Simulation summary

crystal	space group	functional	result	measured
YPt4Zn8	No. 139	DFT-PBE	net spin moment 0.00 μB per atom	-
CuCd2InSe4	No. 82	r2SCAN+rVV10	formation enthalpy -0.63 eV/atom	-
Lu3O3ClF2	No. 164	DFT-PBE	V/N 15.4 A^3/atom	-
cubic CsGeBr3	-	r2SCAN+rVV10	bulk modulus 28 GPa	-
CsBeAs	No. 12	HSEsol	net spin moment 0.00 μB per atom	-
Rb2MgVF6	No. 51	DFT (r2SCAN)	V/N 16.0 A^3/atom	-
LiCuFeF6	No. 102	r2SCAN+U	formation enthalpy -2.48 eV/atom	-
Sr2GdPd4As4	No. 47	DFT (r2SCAN)	formation enthalpy -1.01 eV/atom	-
Ni3Rh5Pt	No. 65	DFT (r2SCAN)	D_calc 12.60 g/cm^3; energy relative to the most stable decomposition products 39 meV/atom; E_coh per atom 5.21 eV/atom; density of states at the Fermi energy 1.24 per eV per atom	-
TiAsTe	No. 71	DFT-PBE	D_calc 6.77 g/cm^3; energy relative to the most stable decomposition products -23 meV/atom; E_coh per atom 4.25 eV/atom; density of states at the Fermi energy 0.18 per eV per atom	-
Cs2Te	No. 62	DFT (r2SCAN)	D_calc 4.09 g/cm^3; energy relative to the most stable decomposition products -166 meV/atom; E_coh per atom 2.45 eV/atom	density = 4.3 g/cm³ (pycnometric)
NiAs-type LaI	-	r2SCAN+rVV10	V/N 32.8 A^3/atom	volume = 32.46 Å³/atom (diffraction)